With PBE+D3, we obtain for a substitutional tellurium impurity at the chlorine site (TeCl) in Mg$_{2}$PCl (R3m) (sublattice concentration 1/7) (remark: doubtful: it includes the strain energy of another functional's geometry) a ΔE$_{sub}$ of 1.45 eV.
Calculations on a 2D slab of BiSbSeTe$_{2}$ (R3m) (thickness 1 layer) with PBE+D3 (remark: doubtful: it includes the strain energy of another functional's geometry) yield a formation energy from the elements of -0.17 eV atom⁻¹.
Calculations on a 2D slab of Pd$_{2}$TeSe$_{3}$ (P2$_{1}$) (2 layers thick) with HSEsol (remark: doubtful) yield an E$_{vac}$ − E$_{CBM}$ of 4.19 eV.
Calculations on TiSiGe (P2/c) with DFT (PBE) yield an average DOS within approximately ±0.4 eV of the Fermi level of 0.351 states/eV per atom.
Calculations on a (010)-oriented orthorhombic calcium dichloride surface (Pnnm) (film 9.7 angstroms in thickness) with r2SCAN meta-GGA yield an E$_{vac}$ − E$_{VBM}$ of 8.12 eV.
Calculations on a (010) film of PbCO3 (about 8 Å thick, with S for the outermost O) with HSE06@PBE yield a calculated smallest direct gap of 3.317 eV.
With r2SCAN meta-GGA, we obtain for a substitutional antimony impurity at the iridium site (SbIr) in rutile-type iridium(IV) oxide (sublattice concentration 1/8) (remark: doubtful: it includes the strain energy of another functional's geometry) a ΔE$_{sub}$ of -1.70 eV.
Calculations on a (110)-oriented Li$_{2}$CaSi surface (P4/mmm) (film 5.0 angstroms in thickness) with DFT (PBE) yield a work function of 3.10 eV.
With GFN1-xTB (tight binding), we obtain for InAlP$_{2}$ (P3m1) a V/N of 23.8 A^3/atom.
With r2SCAN+D3(BJ), we obtain for WHfSe$_{4}$ (P1) a V/N of 22.4 A^3/atom.
With DFT (PBEsol), we obtain for PtGeSe (Pca2$_{1}$) a V/N of 18.2 A^3/atom. Experimentally, it has a volume of 18.24 Å³/atom (diffraction).
Calculations on α-lanthanum(III) sulfide with DFT-LDA yield a length of lattice vector a of 7.426 angstrom, a cell parameter along the b axis of 4.092 angstrom, a lattice parameter c of 15.51 angstrom, a density of 5.271 g/cm^3, a ⟨d$_{NN}$⟩ of 2.844 angstrom and a min. internuclear distance of 2.830 angstrom. In experiments on it, a = 7.66, b = 4.22, c = 15.95 Å (diffraction, on the paper's own axes) and the density is 4.93 g/cm³ (type A).